DFT results

Q: What does PBE0@PBE give for ordered In$_{0.75}$Ga$_{0.25}$Te$_{0.5}$S$_{0.5}$ (P3m1) (+1.5% biaxial strain in the (0001) plane)?
A: The calculated band gap is 1.27 eV.

Q: What does GFN1-xTB (tight binding) give for BN (P-6m2)?
A: The volume is 9.3 Å³ per atom.
As measured, BN (F-43m) has a volume of 5.91 Å³/atom (diffraction).